First-principles data

DD-RSH-CAM run on Mg3TeSe2 [Immm, No. 71] finished: computed E_gap = 1.6 eV
r2SCAN0 run on chalcopyrite copper indium telluride, +1% (001) biaxial strain finished: computed E_gap = 1.8 eV [experimental value: unstrained CuInTe2 (I-42d): band gap 1.06 eV]
HSE06+D3 run on CCl3F3Si [C2/m, No. 12], 6 GPa finished: computed E_gap = 7.6 eV
hybrid DFT (HSE06) run on Na2Ni3O4 [Immm, No. 71] finished: computed E_gap = 2.7 eV
SCAN run on zircon-type hafnium orthosilicate, ε = +1.5% along [110], all other strain components zero finished: computed E_gap = 5.8 eV [experimental value: unstrained HfSiO4 (amorphous): band gap 6.0 eV]
GW (G0W0@r2SCAN) run on cesium hexafluorogermanate [Fm-3m, No. 225] finished: computed E_gap = 10.8 eV
DFT (r2SCAN) run on HgPbSeTe [R3m, No. 160] finished: computed E_gap = 0.2 eV
HSEsol run on zinc diselenide [Fm-3m, No. 225] finished: computed E_gap = 0.0 eV